DFT results

Within PBE, calcite-type GaBO3 is found to have a volume per atom of 9 Å^3/atom. Experimentally, it has a volume of 8.53 Å³/atom (100 K, diffraction). BaTiSi3O9 (P-6c2) was studied in PBEsol, where its volume per atom equals 13 Å^3/atom. Experiment gives it a volume of 13.31 Å³/atom (diffraction).